Simulation summary

Formula	Space group	Method	Result	measured
BaH2BO3(OH)	P21	r2SCAN+rVV10	Young's modulus 97 GPa	-
Pd3Se4Cl2	C2/m	HSE	calculated band gap 1.0 eV	-
iron(III) oxide-hydroxide	Pca21	r2SCAN+rVV10	density 4.72 g/cm³; energy above competing phases 99 meV/atom; cohesive energy 4.62 eV/atom	FeO(OH) (goethite (α), Pnma): density 4.3 g/cm³
SbPH3Cl3	P21/m	r2SCAN+D4	net magnetic moment 0.0 μB/atom	-
P4N3Cl11	R3	r2SCAN+D4	volume 26 Å³/atom	-
K2MnPt3Se6	R-3m	r2SCAN+rVV10	net magnetic moment 0.0 μB/atom	-
CaLaH5	P4/mmm	r²SCAN	electronic permittivity by r2SCAN 5.66	-
InAlO3	P63/mmc	GGA-PBE	volume 11 Å³/atom	-
BaMg2As2	I4/mmm	r²SCAN	calculated band gap 1.0 eV	-
Pb2Bi2Te5	P3m1	r2SCAN+rVV10	net magnetic moment 0.0 μB/atom	-
beta-tellurium(VI) oxide	-	r2SCAN+rVV10	calculated band gap 2.0 eV	band gap 3.25 eV (VF3-type rhombohedral (phase I, beta-TeO3), powder)
Li2SrCu2P2	P63/mmc	HSE	calculated band gap 0.1 eV	-